Computed values

1. Cs2O (space group Pnnm): PBEsol volume per atom 31.7 Å³/atom [observed: Cs2O (R-3m): volume = 33.10 Å³/atom (diffraction)]
2. α-HgNa, at p = 2 GPa: PBEsol volume per atom 22.4 Å³/atom [observed: HgNa (Cmcm) at ambient pressure: volume = 25.26 Å³/atom (diffraction)]
3. CoPtRhTa (space group No. 47), -0.5% [001] uniaxial strain: LDA volume per atom 13.4 Å³/atom
4. Ba2ZnO2Cl2 (space group C2/m): PBEsol volume per atom 22.7 Å³/atom
5. Cu2CdGeS2Te2 (space group Fmm2): PBEsol volume per atom 23.4 Å³/atom
6. W3VS6Se2 (space group P3m1): rVV10 volume per atom 19.1 Å³/atom
7. NiS6Ti3 (space group No. 148), +0.8% (0001) biaxial strain: AM05 volume per atom 16.4 Å³/atom [observed: unstrained NiS6Ti3 (R-3): volume = 16.95 Å³/atom (diffraction)]
8. GaNa3 (space group No. 123): MS-B86bl volume per atom 29.7 Å³/atom
9. ZrSnPt3Se10 (space group P3m1), +0.8% biaxial strain in the (0001) plane: GFN1-xTB (tight binding) (remark: doubtful: it relaxed to a cell whose proportions differ from the given one's by over 8%) volume per atom 20.1 Å³/atom
10. Ba2FeNZn (space group No. 123): SCAN+rVV10 (remark: not the ground state; doubtful) volume per atom 23.4 Å³/atom
11. Sc2BiSbO6 (space group R3): HSE06 volume per atom 14.8 Å³/atom
12. CuIn6Sb2 (space group No. 189): PBEsol volume per atom 24.4 Å³/atom